Task: estimate the RPBE result for Mn3Ni2AgP3 in Amm2 (remark: doubtful: it includes the strain energy of another functional's geometry).
Answer: ΔHf -0.2 eV/atom

Task: estimate the PET-MAD-S 1.6 (machine-learned potential) result for Pb4S2SeTe in P2/m.
Answer: ΔHf -0.6 eV/atom

Task: estimate the PET-OMat-S (machine-learned potential) result for Sr2ZrTiO6 in P4/mmm (P4/mmm order with 33% unlike pairs).
Answer: ΔE vs. Fm-3m order 17.18 meV per atom

Q: What does DFT-PBE give for Li2Dy3Ni2 in Pbcm?
A: The average volume per atom is 20 Å³ per atom.

Task: estimate the DFT-PBEsol result for CaO₆Ru₂Sr in I-42m (uniaxial strain ∥ [100]: +2%, transverse dimensions constant).
Answer: density of states N(E) averaged over approximately EF ± 0.2 eV 0.825 states/eV per atom

Q: What does optB88-vdW give for MoSeTe in P63mc?
A: The elastic stiffness c13 is 12.33 GPa, the elastic stiffness c33 is 47.18 GPa, the elastic stiffness c44 is 12.29 GPa and the isotropic Poisson ratio (VRH) is 0.244.

Task: estimate the DFT-PBEsol result for AuIn8Sb in C222.
Answer: density of states N(E) averaged over approximately EF ± 0.2 eV 0.480 states/eV per atom

Task: estimate the DFT (LDA) result for B₃N₄Sc in Imm2.
Answer: ΔHf -1.0 eV/atom

Q: What does PET-OMAD-S (machine-learned potential) give for GeSc2Se2Te2 in Imm2?
A: The softest optical mode frequency at q = 0 (negative if unstable) is -69.76 cm^-1.

Experiment gives NNbO (P21/c) a band gap of 2.1 eV (film).
Q: What does HSE06@PBE give for NNbO in I4₁md (+3% (001) biaxial strain)?
A: The calculated band gap is 2.3 eV.

In experiments on Nb2O5 (orthorhombic, Pbam), the band gap is 3.5 eV.
Q: What does DFT-PBEsol give for niobium(V) oxide in P2/m?
A: The calculated minimum direct energy gap is 2.581 eV.

Q: What does DFT-PBEsol give for GaNiO₃ in R-3 (remark: not the ground state; doubtful: the run may have ended in a false, metastable or unconverged electronic or spin state)?
A: The net spin moment is 0.0 μB/atom.

Q: What does Tersoff (force field) give for Ge5Si3 in Cm (-3% uniaxial strain along [010])?
A: The average volume per atom is 21 Å³ per atom.

Task: estimate the optB88-vdW result for barium hafnium sulfide in I4/mcm (remark: doubtful: it includes the strain energy of another functional's geometry).
Answer: ΔHf -2.1 eV/atom

Q: What does SCAN give for Li2PbIn in P4/mmm (remark: doubtful: the k-mesh, or the interpolation on it, may be too coarse)?
A: The density of states N(E) averaged over approximately EF ± 0.2 eV is 0.274 states/eV per atom and the average Fermi velocity is 10.16 10⁵ m/s.

In experiments on AgCrSe2 (hexagonal delafossite-type, polar R3m), the saturation moment per atom is 0.7 μB (single crystal, in a saturating field, pulsed-field magnetization).
Q: What does LDA (VWN) give for silver chromium diselenide in R3m (FM ordering)?
A: The net spin moment is 0.8 μB/atom.